{"compound": "Mo-Ru-Cu compound Mo2RuCu", "space_group": "#99", "method": "PET-OMat-S (machine-learned potential)", "E_f [eV atom⁻¹]": 0.2}
{"compound": "Ru-Cu-Al compound RuCu2Al", "space_group": "#216", "method": "PBEsol", "E_f [eV atom⁻¹]": -0.1}
{"compound": "vanadium cobalt silicide (VCoSi)", "space_group": "#216", "method": "PET-OMat-S (machine-learned potential)", "E_f [eV atom⁻¹]": -0.5}
{"compound": "Rh-Pt-Al compound RhPtAl2", "space_group": "#123", "method": "r²SCAN", "E_f [eV atom⁻¹]": -1.1}
{"compound": "hafnium tantalum carbide (HfTa3C4)", "space_group": "#221", "method": "PBE", "E_f [eV atom⁻¹]": -0.8}
{"compound": "Ni-Cu-In compound Ni3CuIn2", "space_group": "#187", "method": "PBE", "remark": "doubtful: it includes the strain energy of another functional's geometry", "E_f [eV atom⁻¹]": 0.0}
{"compound": "Rh-Ni-Ti compound RhNiTi2", "space_group": "#123", "method": "r²SCAN", "remark": "doubtful: it includes the strain energy of another functional's geometry", "E_f [eV atom⁻¹]": -0.6}
{"compound": "Nb-In-Sn compound Nb6InSn", "space_group": "#200", "method": "r²SCAN", "E_f [eV atom⁻¹]": -0.1}
{"compound": "borane", "space_group": "#221", "method": "PET-OMat-S (machine-learned potential)", "E_f [eV atom⁻¹]": 0.4}
{"compound": "titanium aluminum boride (Ti3AlB)", "space_group": "#221", "method": "PBE", "E_f [eV atom⁻¹]": -0.4}
{"compound": "La-Ag-Pb compound LaAgPb2", "space_group": "#129", "method": "LDA", "E_f [eV atom⁻¹]": -0.4}
{"compound": "Nb-Cu compound NbCu", "space_group": "#194", "method": "PBEsol", "E_f [eV atom⁻¹]": 0.6}
{"compound": "GaBP2", "space_group": "#160", "method": "LDA", "E_f [eV atom⁻¹]": -0.2}
{"compound": "B2 RuAl", "space_group": "Pm-3m", "method": "revPBE", "E_f [eV atom⁻¹]": -0.7, "measured": "formation enthalpy = -109 kJ/mol, or -0.5649 eV/atom (calorimetry)"}
{"compound": "A15 Ti3Pt", "method": "PBEsol", "E_f [eV atom⁻¹]": -0.7}
{"compound": "Ti3CN2", "space_group": "P-3m1", "method": "r²SCAN+D3(BJ)", "E_f [eV atom⁻¹]": -1.7}
{"compound": "ordered Al0.75In0.25Sb", "space_group": "#215", "method": "PBEsol", "E_f [eV atom⁻¹]": -0.1}
{"compound": "Mo-Ir-Co compound MoIrCo2", "space_group": "#123", "method": "r²SCAN", "remark": "doubtful: it includes the strain energy of another functional's geometry", "E_f [eV atom⁻¹]": 0.0}
{"compound": "strontium tungsten sulfide (SrWS4)", "space_group": "#88", "method": "PBEsol", "E_f [eV atom⁻¹]": -1.0}
{"compound": "tantalum tungsten molybdenum arsenide (TaWMoAs3)", "space_group": "#156", "method": "r²SCAN", "E_f [eV atom⁻¹]": -0.2}
{"compound": "HfTi3N4", "space_group": "P4/mmm", "method": "PBEsol", "E_f [eV atom⁻¹]": -1.9}
{"compound": "Lu-Pd-Sn compound LuPd2Sn", "space_group": "#225", "method": "AM05", "remark": "doubtful: it includes the strain energy of another functional's geometry", "E_f [eV atom⁻¹]": -0.9}
{"compound": "ordered Ta0.5Nb0.5C", "space_group": "#187", "method": "MACE-MPA-0 (machine-learned potential)", "E_f [eV atom⁻¹]": -0.2}
{"compound": "Co-Ag-Al compound CoAgAl3", "space_group": "#156", "method": "PBE", "remark": "doubtful: it includes the strain energy of another functional's geometry", "E_f [eV atom⁻¹]": -0.3}
{"compound": "tantalum trialuminide", "space_group": "#123", "method": "PBEsol", "E_f [eV atom⁻¹]": -0.1, "measured": "TaAl3 (I4/mmm): formation enthalpy = -95.3 kJ/mol (298 K, Knudsen effusion mass spectrometry)"}
{"compound": "Pd-Cu-Sn compound PdCuSn2", "space_group": "#164", "method": "PBE", "E_f [eV atom⁻¹]": -0.3}
{"compound": "NaLi3H4", "space_group": "Pm-3m", "method": "MS2", "E_f [eV atom⁻¹]": -0.4}
{"compound": "Cs2SnBr5Cl", "space_group": "#107", "method": "PET-OMat-S (machine-learned potential)", "E_f [eV atom⁻¹]": -1.5}
{"compound": "zinc-blende HgSe", "space_group": "F-43m", "method": "r²SCAN", "remark": "doubtful", "E_f [eV atom⁻¹]": -0.2, "measured": "formation enthalpy = -59 kJ/mol (cubic)"}
{"compound": "Au-Pd-In compound AuPdIn", "space_group": "#216", "method": "PBE+SOC", "remark": "doubtful: it includes the strain energy of another functional's geometry", "E_f [eV atom⁻¹]": -0.1}
{"compound": "ordered Cd0.5Zn0.5S", "space_group": "#160", "method": "PBEsol", "E_f [eV atom⁻¹]": -0.7}
{"compound": "β-mercury sulfide", "method": "PET-OMAD-S (machine-learned potential)", "E_f [eV atom⁻¹]": -0.2, "measured": "formation enthalpy = -53.97 kJ/mol (black, 298.16 K)"}